Calculated properties

With PBE, we obtain for the (100) surface of WMoC (I-4m2) (8.6 Å film) a work function Φ of 4.32 eV. With PBEsol, we obtain for the (0001) surface of CrSr3N3 (P6_3/m, hexagonal) (13.1 Å thick layer) (remark: doubtful) a work function Φ of 2.56 eV. With PBEsol, we obtain for the (100) surface of SnZrTe (P4/nmm, tetragonal) (10.3 Å thick layer) a work function Φ of 4.34 eV. With r2SCAN, we obtain for the (001) surface of B27 FeB (4.0 Å thick layer) a work function Φ of 4.68 eV. As measured, FeB (Pnma) has a work function of 3.6 eV. With PBEsol, we obtain for the (001) surface of fcc La (20.6 Å thick layer) a work function Φ of 2.91 eV. In experiments on La (phase not stated), the work function is 3.3 eV (thermionic). Calculations on the (11-20) surface of InTi2C MAX phase (6.2 Å thick layer) with PBE yield a work function Φ of 3.43 eV. Calculations on the (001) surface of MnP-type NiSi (11.2 Å thick layer) with r2SCAN yield a work function Φ of 4.52 eV. As measured, NiSi (Pnma) has a work function of 4.84 eV. Calculations on the (11-20) surface of AlB2-type ScB2 (P6/mmm) (7.8 Å film) with LDA yield a work function Φ of 3.93 eV. In experiments on it, the work function is 5 eV (single crystal, (11-20) face, synchrotron X-ray photoemission). Calculations on a film, in (110) orientation, of Sn (approximately 10 Å thick, with Si on the outermost Sn sites) with PBE yield a work function Φ of 4.70 eV. With r2SCAN, we obtain for the (001) surface of FeSi-type RuSi (P213) (4.7 Å film) a work function Φ of 4.56 eV. With PBE+D3, we obtain for the (11-20) surface of Si2CGe (R3m, rhombohedral) (5.3 Å thick layer) a work function Φ of 4.98 eV. With r2SCAN, we obtain for the (100) surface of Al2GaN2As (I-4m2, tetragonal) (6.8 Å thick layer) a work function Φ of 3.50 eV.